Computed values

NaGeSb (P6₃mc, hexagonal) by r2SCAN-L => ΔEf -0.26 eV per atom
titanium niobium germanide (Ti₂NbGe₃) (P6̄m2, hexagonal) by r2SCAN => ΔEf -0.36 eV per atom
D1a Ni₄W by r2SCAN => ΔEf -0.06 eV per atom
CdCN2 (I-4m2) by LDA => ΔEf 0.01 eV per atom
tungsten vanadium carbide (WV₂C₃) (Amm2, orthorhombic) by PET-OMat-S (machine-learned potential) => ΔEf -0.20 eV per atom
molybdenum gallium oxide (MoGaO₃) (P2₁/m, monoclinic) by PBEsol (remark: not the ground state) => ΔEf -1.49 eV per atom
CsSrF₃ (cesium strontium trifluoride) (R3̄c, rhombohedral) by LDA (remark: doubtful: it includes the strain energy of another functional's geometry) => ΔEf -3.65 eV per atom
Ba2CN2BrI (Cm) by r2SCAN => ΔEf -1.62 eV per atom
potassium beryllium bromide (KBeBr₃) (Cmc2₁, orthorhombic) by r2SCAN => ΔEf -1.61 eV per atom
AuAgIr₂Y₄C₂ (I4/mmm, tetragonal) by vdW-DF2 => ΔEf -0.77 eV per atom
La₂Se₃ (dilanthanum triselenide) (Pnma, orthorhombic) by r2SCAN => ΔEf -2.35 eV per atom; vs experiment: La2Se3 (I-43d): formation enthalpy -933.5 kJ/mol, or -1.935 eV/atom
ordered GeI₁.₂₅Br₀.₇₅ (Cm, monoclinic) by rVV10 => ΔEf -0.78 eV per atom
potassium silver oxide (K₃AgO₂) (Ibam, orthorhombic) by r2SCAN+D3(BJ) (remark: doubtful: it includes the strain energy of another functional's geometry) => ΔEf -1.09 eV per atom
lanthanum aluminum indium carbide (La₆AlInC₂) (Fm3̄m, cubic) by TPSS => ΔEf -0.30 eV per atom
lead tin sulfide (Pb₂SnS₃) (Immm, orthorhombic) by BLYP => ΔEf -0.54 eV per atom
Li2S (Pnma) by PBEsol+D3(BJ) (remark: doubtful: it includes the strain energy of another functional's geometry) => ΔEf -1.48 eV per atom; vs experiment: Li2S (Fm-3m): formation enthalpy -440 kJ/mol (298 K, thermochemical tables)
CuHg2GaTe4 (I-42m) by HSE06 (remark: doubtful: it includes the strain energy of another functional's geometry) => ΔEf -0.34 eV per atom
hafnium zinc silicide (HfZn₂Si) (P4/mmm, tetragonal) by HSE06 => ΔEf -0.32 eV per atom
Ag₅F₄Br (I4/m, tetragonal) by PBEsol => ΔEf -0.77 eV per atom
cesium tin antimonide (Cs₂SnSb₂) (Ibam, orthorhombic) by PBEsol => ΔEf -0.40 eV per atom
Cd₂SnO₄ (dicadmium stannate) (Pbam, orthorhombic) by MACE-MPA-0 (machine-learned potential) => ΔEf -1.48 eV per atom
ZrGe₂C₃ (Imm2, orthorhombic) by LDA => ΔEf 0.40 eV per atom
magnesium lanthanum nickel germanide (MgLaNi₂Ge₂) (P3̄m1, trigonal) by LDA => ΔEf -0.64 eV per atom
indium aluminum antimonide (In₆AlSb₇) (R3m, rhombohedral) by r2SCAN => ΔEf -0.24 eV per atom
Al₂In₃As₃Sb₂ (R3m, rhombohedral) by PET-OMat-S (machine-learned potential) => ΔEf -0.20 eV per atom
Cu3Zn5 (Cmmm) by MACE-MPA-0 (machine-learned potential) => ΔEf -0.07 eV per atom
intermetallic Ta₃V (Cmcm, orthorhombic) by HSE06 (remark: doubtful: it includes the strain energy of another functional's geometry) => ΔEf 0.05 eV per atom
Ga₂In₂BNP₄ (Cm, monoclinic) by r2SCAN => ΔEf -0.21 eV per atom
hexagonal AlPdY (P6̄2m, hexagonal) by TM => ΔEf -0.81 eV per atom
magnesium cadmium mercury telluride (Mg₃Cd₂HgTe₆) (P3m1, trigonal) by r2SCAN => ΔEf -0.75 eV per atom
tantalum tungsten titanium carbide (TaWTi₂C₄) (R3m, rhombohedral) by RPA@r2SCAN => ΔEf -0.64 eV per atom
gold gallium boride (Au₃Ga₂B) (Pmm2, orthorhombic) by HSE06 => ΔEf 0.25 eV per atom